First-principles data

Compound & Space group & Case & experiment & Theory & Remark & Work function [eV] \\
\hline
Mo & Im-3m & (110) surface, 20.1 Å film & work function 4.95 eV ((110) face) & optB86b-vdW & - & 4.76 \\
hcp Cu(0001) & - & 6.4 Å film & Cu (Fm-3m): work function 4.7 eV (photoelectric) & rSCAN & - & 4.92 \\
AuLiSn$_2$(10$\bar{1}$0) & P$\bar{3}$m1 & 3.8 Å film & - & rev-vdW-DF2 & - & 4.32 \\
Au$_5$Li$_2$(100) & C2/m & 4.7 Å film & - & DFT-PBE & - & 4.92 \\
MoReS$_4$ & C2/m & 2D sheet, 2 layers & - & PBE+D3(BJ) & - & 4.37 \\
N$_2$TaV(100) & Imm2 & 8.5 Å film & - & DFT-PBEsol & - & 4.33 \\
4H-NbSe$_2$ & P$\bar{6}$m2 & 2D sheet, 2 layers & NbSe2 (P63/mmc): work function 5.9 eV & DFT (LDA) & - & 5.75 \\
CdSi$_3$Sr(100) & I4mm & 4.6 Å film & - & revPBE+D3(BJ) & - & 3.80 \\
FeSeTe(100) & Pmn2$_1$ & 3.8 Å film & - & DFT-PBEsol & doubtful & 4.79 \\
CoGeNiSi$_3$(11$\bar{2}$0) & R3m & 7.7 Å film & - & r2SCAN+SOC & - & 4.99 \\
rutile O$_2$W(100) & - & 9.9 Å film & O2W (P21/c): work function 4.95 eV & DFT (LDA) & - & 6.21 \\
Ag & Fm-3m & (111) surface, 9.6 Å film & work function 4.6 eV (single crystal, (111) face, UPS secondary electron cutoff) & DFT-PBEsol & - & 4.62 \\